Simulation summary

Calculations on AsO2 (P42/mnm) with rVV10 yield a calculated VBM–CBM gap of 0.00 eV.
With MACE-MPA-0 (machine-learned potential), we obtain for Cd2CuMn (P4/mmm) a ΔHf of 0.15 eV/atom.
With WC, we obtain for CdPbSSe (R3m) a harmonic mean of the directional hole effective masses of 0.531 m_0.
Calculations on MoVS4 (P-6m2) with PBEsol yield a DOS near EF (about ±0.2 eV) of 0.428 states/eV per atom, a spin polarization near the Fermi level of -22.91 % and a largest atomic spin magnetic moment of 0.409 μB.
With LDA, we obtain for Sn2CoAu (Imm2) a ΔHf of -0.14 eV/atom.
With PBE, we obtain for face-centered cubic Ru a volume of 13.9 A^3/atom. As measured, Ru (P63/mmc) has a volume of 13.55 Å³/atom (diffraction).
With PBEsol, we obtain for CaMg4Nd (R3m) a magnetic moment per atom of 0.00 μB per atom.
Calculations on Sn2As2O7 (P21/c) with PBEsol yield a harmonic mean of the directional hole effective masses of 1.721 m_0.
With PET-OMat-S (machine-learned potential), we obtain for HgMg5S6 (P3m1) a volume of 23.7 A^3/atom.
Calculations on SnCdTe2 (Cmmm) ([010]–[001] shear strain: +1.5%) with SevenNet-l3i5 (machine-learned potential) yield an energy relative to the unstrained structure of 0.300 meV per atom and a shear component of the stress tensor of 0.209 GPa.
Calculations on AuTe2I (Pmma) with r2SCAN (remark: doubtful) yield a DOS near EF (about ±0.2 eV) of 0.097 states/eV per atom.
Calculations on NiCoMoSi3 (R3m) with PBEsol yield a volume of 13.4 A^3/atom.
With PBE, we obtain for Al2Ga (P-3m1) (uniaxial strain ∥ [0001]: +3%) (remark: without LO-TO splitting) a highest-frequency Γ mode without LO–TO splitting of 233 cm⁻¹.
Calculations on La2TaNbO8 (P2) with LAK yield a calculated VBM–CBM gap of 4.07 eV.
With PBE, we obtain for wurtzite AlP a calculated minimum direct energy gap of 2.341 eV. Measurements on AlP (F-43m) find a smallest direct gap of 3.62 eV (experimental value from Madelung's handbook).
Calculations on GaLuO3 (P63/mmc) (uniaxial strain ∥ [1-100]: -1.2%) with MACE-MPA-0+D3(BJ) (machine-learned potential) (remark: without LO-TO splitting) yield a highest-frequency Γ mode without LO–TO splitting of 680 cm⁻¹.